{"formula": "Na3MoO4", "sg": "I-42m", "xc": "r2SCAN meta-GGA", "maximum local spin moment [μB]": 0.665}
{"formula": "VO", "sg": "I-4m2", "xc": "r2SCAN meta-GGA", "D_calc [g/cm^3]": 4.737, "average nearest-neighbor distance ⟨d_NN⟩ [Å]": 1.972, "experiment": "VO (Fm-3m): density 5.5 g/cm³"}
{"formula": "BaCaZr2O6", "sg": "Amm2, No. 38", "xc": "SCAN", "volume per atom [Å³/atom]": 14}
{"formula": "FePt3Ni2", "sg": "Cmmm, No. 65", "xc": "SevenNet-0 (machine-learned potential)", "polycrystalline shear modulus in the Voigt-Reuss-Hill approximation [GPa]": 71.68, "Hill Young's modulus E_H [GPa]": 193.2, "ν (Hill average)": 0.348, "polycrystalline longitudinal sound velocity [km/s]": 4.436, "polycrystalline transverse sound velocity [km/s]": 2.144, "θ_D^el [K]": 301.6}
{"formula": "In5SbSe9", "sg": "P31m, No. 157", "xc": "HSE06+D3(BJ)", "computed band gap [eV]": 0.8}
{"formula": "NbCo2Cu", "sg": "I4/mmm, No. 139", "case": "on the lattice of MoCo2Cu", "xc": "HSE06 hybrid DFT", "DOS near E_F (about ±0.2 eV) [states/eV per atom]": 0.369, "spin polarisation near the Fermi level [%]": -36.98, "maximum local spin moment [μB]": 1.175}
{"formula": "orthorhombic SrCuO2", "case": "-3.6% uniaxial strain along [001]", "xc": "WC", "volume per atom [Å³/atom]": 14}
{"formula": "Pb2Nd2ZnW2O12", "sg": "R-3, No. 148", "xc": "DFT (PBEsol)", "E_form [eV atom⁻¹]": -2.3}
{"formula": "Sn5C3Ge2", "sg": "P3m1, No. 156", "case": "+2.25% shear strain between [1-100] and [11-20]", "xc": "PET-OMAD-S (machine-learned potential)", "E(ε) − E(0) [meV per atom]": 1.071, "τ [GPa]": 0.737}
{"formula": "B6As5Sb", "sg": "Cm, No. 8", "xc": "GFN1-xTB (tight binding)", "remark": "doubtful", "effective mass of electrons [mₑ]": 0.33}
{"formula": "TaPt2Se4Te2", "sg": "Cm, No. 8", "xc": "rev-vdW-DF2", "E_form [eV atom⁻¹]": -0.4}
{"formula": "RuP4", "sg": "C2221", "case": "on the lattice of FeP4", "xc": "DFT (PBEsol)", "computed min. direct gap [eV]": 1.268, "experiment": "unstrained RuP4 (r, CdP4 type, P21/c): band gap 0.38 eV (powder, 300 to 500 K, thermal gap, twice the resistivity activation energy, resistivity vs temperature)"}
{"formula": "GeSe", "sg": "P6_3/mmc, No. 194", "case": "at 2 GPa", "xc": "HSE06 hybrid DFT", "DOS near E_F (about ±0.2 eV) [states/eV per atom]": 0.121}
{"formula": "CoSnBiSb", "sg": "Pm, No. 6", "xc": "DFT (PBEsol)", "total magnetic moment per atom [μB per atom]": 0.3}
{"formula": "PtMg7", "sg": "Fm-3m", "xc": "r2SCAN meta-GGA", "volume per atom [Å³/atom]": 20}
{"formula": "MoNiCuAl", "sg": "P4mm, No. 99", "case": "+1% biaxial strain in the (100) plane", "xc": "PET-OMat-S (machine-learned potential)", "volume per atom [Å³/atom]": 13}
{"formula": "In4NAs3", "sg": "Pmm2, No. 25", "xc": "TPSS", "DOS near E_F (about ±0.2 eV) [states/eV per atom]": 0.042}
{"formula": "Cd3SeTe2", "sg": "I-4m2, No. 119", "xc": "PET-MAD-S 1.6 (machine-learned potential)", "volume per atom [Å³/atom]": 33}
{"formula": "NaClF", "sg": "I4/mmm", "case": "-1.6% biaxial strain in the (110) plane", "xc": "PBEsol+D3(BJ)", "effective mass of electrons [mₑ]": 0.96}
{"formula": "Ir3Fe3Pt", "sg": "Cmcm", "xc": "MACE-MPA-0 (machine-learned potential)", "remark": "without LO-TO splitting", "ω_max(Γ) [1/cm]": 230}
{"formula": "GeSeTe", "case": "free-standing 2D crystal, -0.5% biaxial strain in its plane", "xc": "SOGGA", "DOS near E_F (about ±0.2 eV) [states/eV per atom]": 0.621, "E(ε) − E(0) [meV per atom]": 0.760, "average in-plane stress (tensile positive) [N/m]": -0.394}
{"formula": "CdHg3Mg4S2Se6", "sg": "Cm, No. 8", "xc": "HSE06 hybrid DFT", "a-axis lattice constant [Å]": 28.50, "b [Å]": 4.253, "lattice constant c [Å]": 7.363, "D_calc [g/cm^3]": 5.198, "average nearest-neighbor distance ⟨d_NN⟩ [Å]": 2.564, "β (conventional cell) [degrees]": 105.0}
{"formula": "MgGeO3 ilmenite", "xc": "DD-r2SCANH", "computed min. direct gap [eV]": 7.650, "experiment": "MgGeO3 (Pbca): optical gap 5.68 eV (polycrystal, 295 K, diffuse reflectance)"}
{"formula": "MnPtS2", "sg": "R-3m, No. 166", "xc": "MVS", "total magnetic moment per atom [μB per atom]": 0.7}
{"formula": "Co2TiSi2", "sg": "I4/mmm, No. 139", "xc": "PET-OMat-S (machine-learned potential)", "volume per atom [Å³/atom]": 13}
{"formula": "Zr4PtIn2Ga", "sg": "I4/mmm, No. 139", "xc": "HSE03", "DOS near E_F (about ±0.4 eV) [states/eV per atom]": 0.597}
{"formula": "ordered Zr0.5Ti2.5O4", "sg": "Cmmm, No. 65", "xc": "PBEsol+DMFT", "largest long-lived d-shell local moment in the paramagnetic state [μB]": 0.162, "max. d-shell μ_inst [μB]": 1.438, "quasiparticle mass enhancement factor m*/m_b": 1.315}
{"formula": "Na3PuO4", "sg": "Fmmm, No. 69", "case": "+2.4% biaxial strain in the (001) plane", "xc": "DFT (PBEsol)", "wavenumber of the lowest-lying optical phonon at the Brillouin zone centre (negative if imaginary) [1/cm]": 29.79}
{"formula": "Y4Hf3Si3O18", "sg": "Cm", "xc": "HSE06 hybrid DFT", "computed min. direct gap [eV]": 5.633}
{"formula": "Hf4SnC2As", "sg": "P-6m2, No. 187", "xc": "SCAN", "optical reflectivity at a wavelength of 589 nm [%]": 49.30, "589 nm refractive index": 3.169, "extinction coefficient κ (λ = 589 nm)": 2.761, "193 nm refractive index": 1.895, "extinction coefficient κ (λ = 193 nm)": 2.147}
{"formula": "YbI2", "sg": "Pnnm", "case": "+5.4% shear strain between [001] and [100]", "xc": "HSE06+BSE", "optical reflectivity at a wavelength of 589 nm [%]": 14.26, "589 nm refractive index": 2.214}
{"formula": "Fe12NiPd3", "sg": "Pm-3m, No. 221", "xc": "r2SCAN meta-GGA", "DOS near E_F (about ±0.4 eV) [states/eV per atom]": 0.723, "spin polarisation near the Fermi level [%]": -63.70, "maximum local spin moment [μB]": 3.155}